Calculations on Sc2ZrFeCu2Al3 (Amm2) with DFT-r2SCAN yield a largest spin moment within a sphere of 2.20 μB.
Calculations on Co2PdPt3 (P-3m1) with DFT-r2SCAN yield a largest spin moment within a sphere of 2.22 μB.
With r2SCAN+rVV10, we obtain for Tl3U2PuTe6 (C2/m) a largest spin moment within a sphere of 5.11 μB.
Calculations on Y4Co7Sn6 (Im-3m) with DFT-r2SCAN yield a largest spin moment within a sphere of 1.65 μB.
Calculations on IrV2S6 (P-1) with r2SCAN+rVV10 yield a largest spin moment within a sphere of 0.74 μB.
With DFT-r2SCAN, we obtain for FeIr2 (Cmcm) a largest spin moment within a sphere of 3.12 μB.
With DFT-r2SCAN, we obtain for Al2CrS4 (Imma) a largest spin moment within a sphere of 3.30 μB, a mean spin splitting in the top 1 eV of filled states of 0.032 eV, a mean spin splitting in the bottom 1 eV of empty states of 0.036 eV, a largest spin polarisation of a current of 11 % and a best other order less best altermagnet of 21 meV per magnetic atom.
Calculations on Sc4C2P (Cmcm) with DFT-r2SCAN yield a largest spin moment within a sphere of 0.15 μB.
Calculations on Pb2CoTeO6 (R-3) with r2SCAN+U yield a largest spin moment within a sphere of 2.63 μB. In the lab, Pb2CoTeO6 (P21/c) shows an ordered moment of 2.43 μB (for Co, at 5 K, by neutron diffraction, on a powder).
Calculations on FeGe(BO3)2 (P-1) with r2SCAN+U yield a largest spin moment within a sphere of 3.53 μB.
With DFT-r2SCAN, we obtain for Hf3Mn2Si4 (C2/m) a largest spin moment within a sphere of 2.47 μB.
Calculations on Y3GaN (Cmcm) with DFT-r2SCAN yield a largest spin moment within a sphere of 0.08 μB.
With r2SCAN+rVV10, we obtain for Li3Y2PaTe6 (C2/m) a largest spin moment within a sphere of 1.31 μB.
Calculations on WFe3Pt12 (P4/mmm) with DFT-r2SCAN yield a largest spin moment within a sphere of 3.60 μB.
With DFT-r2SCAN, we obtain for Sc4Co2Ni (R-3m) a largest spin moment within a sphere of 0.74 μB.
Calculations on RbLi6IrO6 (R-3m) with DFT-r2SCAN yield a largest spin moment within a sphere of 0.89 μB.
With DFT-r2SCAN, we obtain for V4CNS2 (P-3m1) a largest spin moment within a sphere of 1.39 μB.
Calculations on SrMgV(PO4)2 (P-1) with r2SCAN+U yield a largest spin moment within a sphere of 2.21 μB.
With r2SCAN+U+rVV10, we obtain for Cs2CoPdO4 (C2/m) a largest spin moment within a sphere of 1.97 μB.
Calculations on MgCo4Ga5 (P4/mmm) with DFT-r2SCAN yield a largest spin moment within a sphere of 0.93 μB.
With r2SCAN+U+rVV10, we obtain for Li2Mn3I8 (R-3m) a largest spin moment within a sphere of 4.63 μB.
With DFT-r2SCAN, we obtain for BaNi2Rh (R-3m) a largest spin moment within a sphere of 0.30 μB.
With DFT-r2SCAN, we obtain for ScFe6Ge6 (P6/mmm) a largest spin moment within a sphere of 2.52 μB and a best other order less best altermagnet of -295 meV per magnetic atom. Experimentally, it has an ordered moment of 1.52 μB (for Fe, 2 K, powder neutron diffraction).
Calculations on Ag2NiScF7 (Imm2) with r2SCAN+U yield a largest spin moment within a sphere of 1.75 μB, a mean spin splitting in the top 1 eV of filled states of 0.004 eV, a mean spin splitting in the bottom 1 eV of empty states of 0.00 eV and a best other order less best altermagnet of 0.0 meV per magnetic atom.
Calculations on Ca2CoSbO6 (P2_1/m) with r2SCAN+U yield a largest spin moment within a sphere of 2.97 μB and a best other order less best altermagnet of -4.5 meV per magnetic atom.
Calculations on CuPdO3 (P-1) with r2SCAN+U yield a largest spin moment within a sphere of 0.65 μB.
Calculations on Mo3CrRh4 (I4/mmm) with DFT-r2SCAN yield a largest spin moment within a sphere of 2.29 μB.
Calculations on AuCrTe4 (P2/m) with r2SCAN+rVV10 yield a largest spin moment within a sphere of 3.13 μB.
With DFT-r2SCAN, we obtain for CoRuIr (Cmcm) a largest spin moment within a sphere of 1.93 μB.
With DFT-r2SCAN, we obtain for VPd2Au6 (C2/m) a largest spin moment within a sphere of 2.25 μB.
With DFT-r2SCAN, we obtain for V2Fe (I4/mmm) a largest spin moment within a sphere of 2.25 μB.
Calculations on Hf2FePd (P4/mmm) with DFT-r2SCAN yield a largest spin moment within a sphere of 1.79 μB.